Computed values

## tantalum tungsten sulfide (TaWS4) (space group P-6m2, no. 187)
PBEsol results
density of states within about 0.2 eV of the Fermi level: 0.399 states/eV per atom

## zirconium disulfide (space group P-3m1, no. 164), -1% (0001) biaxial strain
PBE+D3(BJ) results
lattice constant a: 3.597 Å
lattice constant c: 5.739 Å
density: 4.011 g/cm³
mean distance to the nearest neighbour: 2.549 Å
shortest distance from Zr to its first shell of neighbours: 2.549 Å
longest distance from Zr to its first shell of neighbours: 2.549 Å
experimental value: unstrained ZrS2 (hexagonal, P-3m1): density = 3.82 g/cm³ (theoretical density); unstrained ZrS2 (trigonal layered 1T, P-3m1): a = 3.663, c = 5.821 Å (literature experiment)

## CoPd (space group Pmm2), no spin
PBEsol results
density of states within about 0.2 eV of the Fermi level: 2.929 states/eV per atom
energy relative to the ferromagnetic start: 404.5 meV per Co atom

## RbPbI2Br (space group Pmmm, no. 47)
r2SCAN results
hole mass (harmonic mean over directions): 0.441 m_e

## CuAlNCl (space group R3m)
vdW-DF-cx results
volume: 15.6 Å³ per atom

## costibite cobalt antimony sulfide, under 5 GPa
PBEsol results
theoretical band gap: 0.00 eV
experimental value: CoSbS (pararammelsbergite type, Pbca) at ambient pressure: band gap = 0.5 eV (thermal gap, from data above 600 K, resistivity vs temperature)

## willemite-II silicon nitride, under 4 GPa
PBE0@PBE results
theoretical smallest direct gap: 6.493 eV
experimental value: Si3N4 (Fd-3m) at ambient pressure: band gap = 5.05 eV

## GaAl (space group R-3m)
PBE results
volume: 17.6 Å³ per atom